DFT results

Li5Ir2Ga2 (space group P-3m1) / r²SCAN / formation enthalpy: -0.35 eV atom⁻¹
Fe₃MnTa₄ (space group P4/mmm) / r²SCAN / max. atomic moment: 1.59 μB / saturation magnetic polarisation Js: 0.30 T / spin polarization ratio at the Fermi energy (absolute value): 64 % / lowest energy among non-FM spin configurations, referenced to FM: 10 meV per magnetic atom
rhombohedral chromic chloride, double counting: following, kelvin: 600 / PBEsol+DMFT at 600 K / proportion of states on the magnetic ions at the poorer edge of the DMFT band gap, defined as 0 if the gap is absent or set by a broad band: 72 % / DMFT lasting moment m averaged over the Cr sites: 3.0 μB
Rb3AgO2 (space group C2/c) / r²SCAN / volume: 26.0 Å3/atom [experiment: Rb3AgO2 (P212121): volume = 24.55 Å³/atom (diffraction)]
La3Ir5Si (space group P-3m1) / GGA-PBE / K0: 160 GPa
Li2CuBN2 (space group P-3m1) / r²SCAN / formation enthalpy: -0.61 eV atom⁻¹
trifluorosilane (space group Cmc2₁) / HSE / calculated minimum direct energy gap: 10.02 eV
MnPt (space group Imma) / r²SCAN / volume: 14.7 Å3/atom [experiment: MnPt (P4/mmm): volume = 14.66 Å³/atom (diffraction)]